Computed values

We ran DFT-HSE06 on GaCd₂LiS₄ (space group I4̄) (biaxially strained by +1.5% in the (001) plane) and found that its length of lattice vector a is 5.728 Å, its c lattice constant is 11.13 Å, its crystal density is 3.910 g/cm³, its mean distance to the closest neighbouring atom is 2.379 Å, its minimum first-shell distance around S is 2.296 Å and its distance from sulfur to the furthest atom in its first coordination sphere is 2.574 Å.
When SnMg₂S₄ (space group I4̄2m) (biaxially strained by +2.4% in the (100) plane) is calculated with DFT-PBEsol, the strain energy is 2.808 meV/atom and the direction-averaged in-plane stress σip (positive for tension) is 0.750 GPa.
We ran DFT-PBEsol on wurtzite GaP (under an applied pressure of 2 GPa) and found that its V/N is 19.6 Å3/atom. Experiment gives GaP (F-43m) at ambient pressure a volume of 20.24 Å³/atom (diffraction).
When Co₄YNaO₈ (space group F4̄3m) is calculated with PET-OMat-S (machine-learned potential), the V/N is 10.7 Å3/atom.
We ran DFT-PBEsol on Ga2Se3 (space group P61) (-0.5% biaxial strain in the (10-10) plane) and found that its hole conductivity effective mass (directional harmonic mean) is 0.383 m₀, its strain energy is 0.426 meV/atom and its direction-averaged in-plane stress σip (positive for tension) is -0.403 GPa.
When AlGa₅Ba₅ (space group P6̄m2) is calculated with N12, the V/N is 29.6 Å3/atom.
When MnFeGe (space group P63/mmc) (at 6 GPa) is calculated with PBEsol+SOC, the electronic density of states near the Fermi level (within about 0.2 eV) is 0.735 states/eV per atom, the maximum spin magnetic moment on a single atom is 2.197 Bohr magnetons and the largest single-atom μ_orb (magnitude) is 0.017 Bohr magnetons.
We ran DFT-r2SCAN on Au₂Mg₂Ca₃P₄ (space group P3̄m1) and found that its crystal density is 4.890 g/cm³, its mean distance to the closest neighbouring atom is 2.665 Å, its length of lattice vector a is 4.250 Å, its c lattice constant is 14.91 Å and its mean Au-site bond distance (CN = 3) is 2.454 Å.
We ran DFT-r2SCAN on Cu₂NaKS₂ (space group Cm) and found that its length of lattice vector a is 7.876 Å, its unit-cell edge length b is 17.79 Å, its c lattice constant is 3.912 Å, its crystal density is 3.537 g/cm³ and its mean distance to the closest neighbouring atom is 2.527 Å.
When Nb₂ZrSi₂C₅ (space group P3m1) (P3m1 atomic arrangement with 30% mixed pairs) is calculated with PET-OMat-S (machine-learned potential), the θD^el is 454.8 K.
When Pb₅S₂Se₂Te (space group C2/m) ([010] axis strained by -2.25%, remaining dimensions unchanged) is calculated with DFT-r2SCAN, the strain energy is 6.440 meV/atom and the uniaxial tensile stress (negative in compression) is -3.211 GPa.
We ran rev-vdW-DF2 on rhombohedral graphite (C) (space group R3̄m) (uniaxial strain ∥ [0001]: -1%) (remark: doubtful: so small a gap may close between the k-points) and found that its absorption edge at α = 10 μm⁻¹ is 0.169 eV, its power reflection coefficient at 589 nm is 26.85 %, its RI at 589 nm is 2.597, its imaginary refractive index (589 nm) is 1.124, its RI at 193 nm is 0.940 and its imaginary refractive index (193 nm) is 0.432. Experiment gives unstrained C (diamond, Fd-3m) a refractive index of 2.4 (293 K).
When Sn₃SiS₄Se₄ (space group P2/m) is calculated with rev-vdW-DF2 (remark: doubtful), the hole conductivity effective mass (directional harmonic mean) is 0.609 m₀.
We ran DFT-r2SCAN on Co₄Cu₂AgIr (space group P3m1) and found that its E_f is 0.30 eV/atom.
When Ga₅InP₂Sb₄ (space group P3m1) (under an applied pressure of 2 GPa) is calculated with DFT-r2SCAN, the length of lattice vector a is 4.164 Å, the c lattice constant is 20.80 Å, the crystal density is 5.384 g/cm³, the mean distance to the closest neighbouring atom is 2.515 Å, the minimum first-shell distance around In is 2.708 Å and the distance from indium to the furthest atom in its first coordination sphere is 2.773 Å.
We ran HLE17 on ScBi₂S₄I (space group C2/m) (remark: doubtful) and found that its hole conductivity effective mass (directional harmonic mean) is 0.608 m₀.